| Formula | Space group | Case | Method | Remark | Calculated band gap [eV] | observed |
|---|---|---|---|---|---|---|
| rhombohedral Ag6Cu | R-3 | - | LDA | - | 0.00 | - |
| trigonal MgSnZnSe3 | P3m1 | - | HSE06 | doubtful | 0.24 | - |
| tetragonal Ag2CdSnTe4 | I-42m | uniaxial strain ε = +1% along [001] | HSE06 | - | 0.56 | - |
| rhombohedral WTa2Si2C5 | R3m | in the unit cell of WTi2Si2C5 | LDA | - | 0.00 | - |
| cubic ScNi4Li | F-43m | - | OFR2 | - | 0.00 | - |
| Sc4RuCo2Zn | R-3m | - | HSEsol | - | 0.00 | - |
| tetragonal SrSc2TiO6 | P4/mmm | in the unit cell of SrSc2HfO6 | PBEsol | - | 0.24 | - |
| tetragonal Mg2AuInS4 | I-42m | under biaxial strain of +2% in the (001) plane | HSE06 | - | 2.21 | - |
| Pb2Zn2S3Te | Amm2 | at 1 GPa | SCAN0 | - | 1.60 | - |
| triclinic C13H6Te12 | P-1 | - | HSE06+D3(BJ) | doubtful | 0.22 | - |
| gamma-Y2Si2O7 | P21/c | - | HSE06 | - | 6.74 | - |
| AgCNS | C2/c | +1.5% uniaxial strain along [100] | N12-SX | - | 3.44 | AgCNS (C2/c): band gap = 3.4 eV (powder, nanostructure, diffuse reflectance) |
| Ta2MoOs | Fm-3m | - | PBEsol+DMFT | - | 0.00 | - |
| monoclinic Sb2B2PAs3 | Cm | - | HSE06 | - | 0.00 | - |
| trigonal Ta2W3Co4 | P-3m1 | in the unit cell of Ta2W3Mo4 | LDA | - | 0.00 | - |
| monoclinic ZrSnS2Se2 | Cm | under biaxial strain of +3% in the (010) plane | r2SCAN | doubtful: the gap is so narrow that the bands may be crossed or inverted | 0.03 | - |